{"formula": "ordered Mg₀.₅Zn₀.₅O", "sg": "I4₁/amd", "case": "at p = 2.5 GPa", "xc": "PET-OMAD-S (machine-learned potential)", "cell volume per atom [Å^3/atom]": 9.4}
{"formula": "VNbCN", "sg": "I4₁md", "xc": "PBEsol+DMFT", "maximum PM-phase persistent d-shell moment [Bohr magnetons]": 0.576, "max. instantaneous d moment [Bohr magnetons]": 1.851, "quasiparticle mass enhancement": 1.578}
{"formula": "Mg₆GeO₈", "sg": "Fm-3m", "case": "-3% equibiaxial strain in (001)", "xc": "r2SCAN meta-GGA", "energy relative to the unstrained structure [meV/atom]": 19.84, "mean in-plane stress σ∥ (positive = tensile) [GPa]": -11.21}
{"formula": "L12 TiCo3", "sg": "Pm-3m", "case": "+1.5% biaxial strain in the (001) plane", "xc": "SOGGA", "remark": "without LO-TO splitting", "maximum zone-center phonon frequency (no LO-TO splitting) [cm-1]": 299}
{"formula": "SrLaPt₂P₂", "sg": "P-3m1", "xc": "DFT-LDA", "average DOS within approximately ±0.2 eV of the Fermi level [states/eV per atom]": 0.223}
{"formula": "ordered Cd₀.₈Zn₀.₂S₀.₈Se₀.₂", "sg": "R3m", "xc": "TASK", "calculated direct band gap [eV]": 2.602}
{"formula": "ordered Hg₀.₈Zn₀.₂Se₀.₄Te₀.₆", "sg": "R3m", "xc": "r2SCAN meta-GGA", "remark": "without LO-TO splitting", "maximum zone-center phonon frequency (no LO-TO splitting) [cm-1]": 180}
{"formula": "TaNO", "sg": "I41md", "xc": "B3LYP", "calculated direct band gap [eV]": 2.979, "experiment": "TaNO (C2/m): smallest direct gap 2.59 eV (powder, optical)"}
{"formula": "Ba6Sr2MgCa3", "sg": "Imm2", "case": "+1.5% uniaxial strain along [100]", "xc": "HSE06 hybrid DFT", "calculated band gap [eV]": 0.00}
{"formula": "LaFe₂C₂", "sg": "I4/mmm", "xc": "HSE06 hybrid DFT", "elastic stiffness constant C33 [GPa]": 233.3, "elastic stiffness constant C44 [GPa]": 56.52, "Voigt-Reuss-Hill Poisson ratio ν_VRH": 0.263, "aggregate compressional wave velocity VP [km/s]": 6.402, "polycrystalline transverse sound velocity [km/s]": 3.629, "θD from the mean sound velocity [K]": 522.3}
{"formula": "Zr₂AuAl₃", "sg": "R-3m", "xc": "DFT (PBEsol)", "resistivity ρ at 300 K [micro-ohm cm]": 48.4}
{"formula": "ZnInAl", "sg": "P4/nmm", "xc": "DFT-LDA", "calculated band gap [eV]": 0.00}
{"formula": "GeS", "sg": "P3m1", "case": "+2% (0001) biaxial strain, out-of-plane dimension fixed", "xc": "r2SCAN+rVV10", "calculated direct band gap [eV]": 1.784, "experiment": "unstrained GeS (Pnma): smallest direct gap 1.7 eV (single crystal, 20 K, photoreflectance)"}
{"formula": "Pt4Pd3Si", "sg": "I4/mmm", "xc": "BEEF-vdW", "average DOS within approximately ±0.2 eV of the Fermi level [states/eV per atom]": 1.072}
{"formula": "MgHfZrIn₃", "sg": "I4/mmm", "xc": "r2SCAN meta-GGA", "average DOS within approximately ±0.4 eV of the Fermi level [states/eV per atom]": 0.478, "max. Γ phonon freq. (computed cell) [cm-1]": 230.6}
{"formula": "ordered Ba₂InAl₀.₅Ga₀.₅O₅", "sg": "Imm2", "xc": "DFT (PBEsol)", "Al–neighbour distance averaged over the 4 closest atoms [Å]": 1.772}
{"formula": "ordered In₀.₅Al₀.₅P₀.₇₅Sb₀.₂₅", "sg": "R3m", "case": "+1% equibiaxial strain in (11-20)", "xc": "HSE06 hybrid DFT", "frequency of the lowest Γ-point optical mode (negative values denote imaginary frequencies) [cm-1]": 46.80}
{"formula": "ordered Mg₀.₂₅Cd₀.₅Zn₀.₂₅Te", "sg": "I-4", "xc": "DFT (PBEsol)", "remark": "doubtful", "mean clamped-ion dielectric constant": 7.912, "directionally averaged lattice thermal conductivity κL at 300 K [W m-1 K-1]": 4.884, "300 K lattice thermal conductivity (LTC) transverse to the c axis [W m-1 K-1]": 4.992, "lattice thermal conductivity in the c direction at 300 K [W m-1 K-1]": 4.668, "isotropic average of the lattice thermal conductivity tensor at 300 K in the absence of isotopic disorder [W m-1 K-1]": 4.953, "mean long-wavelength refractive index": 2.813}
{"formula": "Al₂Se₂Te", "sg": "I4₁md", "case": "at p = 4 GPa", "xc": "DFT (PBEsol)", "calculated band gap [eV]": 1.93}
{"formula": "CuAgGa₄As₂S₄", "sg": "C222", "xc": "r2SCAN+D4+SOC", "hole effective mass (harmonic mean over directions) [m_0]": 0.244, "mixing energy relative to CuGa₂AsS₂ and AgGa₂AsS₂ in the I-4m2 structure [meV/atom]": 7.569}
{"formula": "MgSbSe₂Br", "sg": "C2/m", "xc": "HSE06 hybrid DFT", "calculated band gap [eV]": 2.22}
{"formula": "WZ InP", "case": "uniaxial [11-20] strain of -1.6%", "xc": "Vashishta (force field)", "remark": "without LO-TO splitting", "maximum zone-center phonon frequency (no LO-TO splitting) [cm-1]": 359, "experiment": "unstrained InP (zincblende, F-43m): highest zone-centre phonon 308.2 cm⁻¹ (4.2 K, quoted from earlier work)"}
{"formula": "LiMgInO₃", "sg": "Imm2", "xc": "DD-RSH-CAM", "calculated band gap [eV]": 5.78}
{"formula": "MoPt₂", "sg": "I4/mmm", "xc": "mTASK", "average DOS within approximately ±0.2 eV of the Fermi level [states/eV per atom]": 0.658, "average vF [10⁵ m/s]": 2.575}
{"formula": "ordered Sn₀.₄Ge₀.₆S₀.₄Se₀.₆", "sg": "R3m", "case": "-2.25% [0001] uniaxial strain, lateral dimensions fixed", "xc": "BEEF-vdW", "calculated band gap [eV]": 0.16}
{"formula": "Be₅Pt", "sg": "F-43m", "case": "sheared by +3.38% between the [001] and [110] axes", "xc": "r2SCAN meta-GGA", "energy relative to the unstrained structure [meV/atom]": 5.342, "shear component of the stress tensor [GPa]": 5.595}
{"formula": "CoZnI₃Br", "sg": "P1", "xc": "r2SCAN+D3(BJ)", "E_f [eV/atom]": -0.76}
{"formula": "MoVCu2Ge4", "sg": "P4mm", "xc": "OFR2", "remark": "doubtful: it includes the strain energy of another functional's geometry", "E_f [eV/atom]": -0.05}
{"formula": "ordered In₀.₅Ga₀.₅Sb", "sg": "Pmc2₁", "xc": "r2SCAN meta-GGA", "remark": "without LO-TO splitting", "maximum zone-center phonon frequency (no LO-TO splitting) [cm-1]": 210}
{"formula": "D0a NbNi₃", "case": "-1.6% equibiaxial strain in (010)", "xc": "DFT (PBEsol)", "average DOS within approximately ±0.2 eV of the Fermi level [states/eV per atom]": 0.660, "energy relative to the unstrained structure [meV/atom]": 8.364, "mean in-plane stress σ∥ (positive = tensile) [GPa]": -7.109}
{"formula": "ordered AgIn₀.₅Ga₀.₅Se₂", "sg": "I-4", "xc": "r2SCAN meta-GGA", "frequency of the lowest Γ-point optical mode (negative values denote imaginary frequencies) [cm-1]": 24.17, "directionally averaged lattice thermal conductivity κL at 300 K [W m-1 K-1]": 0.885, "300 K lattice thermal conductivity (LTC) transverse to the c axis [W m-1 K-1]": 0.924, "lattice thermal conductivity in the c direction at 300 K [W m-1 K-1]": 0.808, "isotropic average of the lattice thermal conductivity tensor at 300 K in the absence of isotopic disorder [W m-1 K-1]": 0.887}
{"formula": "V₆RhNi", "sg": "Pm-3", "xc": "PET-OMat-S (machine-learned potential)", "remark": "without LO-TO splitting", "maximum zone-center phonon frequency (no LO-TO splitting) [cm-1]": 342}